First-principles data

According to vdW-DF2, trigonal RhTeBr in P3m1 has a computed bandgap energy of 0.65 eV.
According to rVV10, trigonal VPtSe2Te2 in P-3m1 has a bulk modulus B of 46 GPa.
At the HSE06+D3 level, tetragonal Ga5H9 in I4mm (at p = 0.5 GPa) shows a computed direct band gap of 3.344 eV and a 50th-percentile optical transition energy of 6.314 eV.
According to PBEsol, cubic NaSrPbNbO6 in F-43m (remark: doubtful) has a harmonic average of the effective mass of holes over crystal directions of 1.451 m₀.
At the vdW-DF-cx level, trigonal IrGe4 in P3_121 (+2% [11-20] uniaxial strain, lateral dimensions fixed) shows an average DOS within approximately ±0.4 eV of the Fermi level of 0.232 states/eV per atom.
According to TPSS, cubic Ru2Si in Fm-3m (remark: doubtful: it includes the strain energy of another functional's geometry) has a formation energy of -0.05 eV atom⁻¹.
At the r2SCAN level, Ba3ZnP2O in P4/mmm (at 1.5 GPa) shows a CBM effective mass of 0.47 m₀.
At the PET-OMat-S (machine-learned potential) level, cubic TiFeO3 in Pm-3m shows a V/N of 10.9 Å³/atom. Experimentally, TiFeO3 (R-3) has a volume of 10.53 Å³/atom (diffraction).